ordered Ga0.5Al0.5Se [I4/mcm, #140] by DFT (r2SCAN) -> mean atomic volume 23.9 Å³/atom
CsAlPo2 [C2/c] by r²SCAN+rVV10 -> mean atomic volume 42.1 Å³/atom
Ni5SiS2 [I4/mmm, #139] by r²SCAN+rVV10 -> mean atomic volume 13.0 Å³/atom
PdSr6Sb2 [P-62m, #189] by r²SCAN+rVV10 -> mean atomic volume 35.5 Å³/atom
Mn4Co2MgO12 [C2, #5] by r²SCAN+U+rVV10 -> mean atomic volume 10.3 Å³/atom
C10H8CdCl4N2 [P2_1/c, #14] by r²SCAN+rVV10 -> mean atomic volume 12.4 Å³/atom
MnTeO4 [P2_1/c, #14] by r²SCAN+U -> mean atomic volume 11.9 Å³/atom
Co25Ba6S27 [P-1, #2] by DFT (r2SCAN) -> mean atomic volume 18.2 Å³/atom; vs measured: Co25Ba6S27 (Pm-3m): volume 17.41 Å³/atom (diffraction)